First-principles data

In₄Al₃P₆As in R3m, rhombohedral by DFT-HSE06 → theoretical band gap 1.84 eV
LaYCu₂ in P4/mmm, tetragonal by r2SCAN+SOC → energy of formation -0.17 eV/atom
Hf2ZrWN4 in Pmm2 by PET-MAD-S 1.6 (machine-learned potential) → bulk modulus 251 GPa
Sr6N2BiSb in Fm-3m by DFT (LDA) → shear modulus (Hill average) 43.54 GPa, Young's modulus (Hill average) 103.0 GPa, highest zone-centre vibration of the computed cell 401.3 cm⁻¹, Poisson's ratio (Hill average) 0.183, longitudinal speed of sound in a polycrystal 4.486 km/s, transverse speed of sound in a polycrystal 2.795 km/s
Zr₃HfTi₂Ge₂Si in Amm2, orthorhombic by DFT-r2SCAN → mean distance from Hf to its 12 nearest neighbours 2.988 Å
K₄AuHCl₂ in P2/m, monoclinic by DFT-HSE06 → theoretical band gap 3.47 eV
CsScBiH in P3m1 by DFT-HSE06 → theoretical band gap 2.37 eV
In6AlAs6Sb in R3m, at 4 GPa by GAM (remark: without LO-TO splitting) → top optical phonon 353 cm-1
Cd₃Hg₂S₅ in R3m, rhombohedral, -2% uniaxial deformation along [0001] by SevenNet-l3i5+D3(BJ) (machine-learned potential) (remark: without LO-TO splitting) → top optical phonon 288 cm-1
MgTiF₆ (magnesium hexafluorotitanate) in Fm3̄m, cubic by DFT-PBEsol (remark: without LO-TO splitting) → top optical phonon 665 cm-1
PdSn2 in Fm-3m by revTPSS → energy of formation -0.43 eV/atom; vs expt.: PdSn2 (I41/acd): formation enthalpy -0.518 eV per atom (at 300 K, by direct drop calorimetry)
Zn₂PCl₂ in C2/m, monoclinic by r2SCAN+rVV10 → theoretical band gap 2.64 eV
SrCaZnAs₂ in Cmc2₁, orthorhombic, (100) plane strained biaxially by -0.8% by r2SCAN+SOC → theoretical smallest direct gap 1.096 eV
Al4CN2O in I-42m by DFT-r2SCAN → static permittivity 9.2
V6WMo in Amm2 by DFT-r2SCAN → lattice constant a 4.287 Å, lattice constant b 6.058 Å, lattice constant c 8.531 Å, density 8.776 g/cm³, mean distance to the nearest neighbour 2.578 Å
Rb2ZrCl2Br4 in C2/m by mTASK (remark: doubtful) → hole mass (harmonic mean over directions) 2.485 m_e
WMoPt4 in P4/mmm by OFR2 → density of states within about 0.2 eV of the Fermi level 0.697 states/eV per atom
HfSn₃Zr₄N₂ in Fmmm, orthorhombic by DFT (LDA) → density of states within about 0.2 eV of the Fermi level 0.717 states/eV per atom
zincblende boron phosphide, shear strain of +3% between the [110] and [001] directions by DFT-PBEsol → energy relative to the unstrained cell 6.100 meV/atom, shear stress 5.644 GPa
ZrTiN₂ in P6̄m2, hexagonal by DFT-r2SCAN → resistivity from phonons at 300 K (in the basal plane) 31.28 μΩ cm, resistivity from phonons at 300 K (along c) 12.25 μΩ cm, electron-phonon coupling constant λ 0.388, electrons' mean free path at 300 K 7.943 nm
NiCuIn4 in P4/mmm, at 1.5 GPa by PET-MAD-S 1.6 (machine-learned potential) (remark: without LO-TO splitting) → top optical phonon 189 cm-1
CsKGe₂F₆ in Pm, monoclinic by PBE0-1/3+SOC → theoretical smallest direct gap 6.276 eV
RuRhPtAl₃ in Amm2, orthorhombic, (001)-plane biaxial strain: +3%, cell clamped out of plane by PET-OMAD-S (machine-learned potential) → energy relative to the unstrained cell 30.90 meV/atom, mean in-plane stress, positive in tension 11.46 GPa
AgNiIn3 in P3m1 by DFT-PBEsol → elastic constant C33 188.2 GPa, elastic constant C44 38.06 GPa, Drude plasma energy (mean over directions) 5.313 eV, Drude plasma energy (in the basal plane) 5.662 eV, Drude plasma energy (along c) 4.535 eV, resistivity times mean free path, ρλ (mean over directions) 16.38 10⁻¹⁶ Ω m²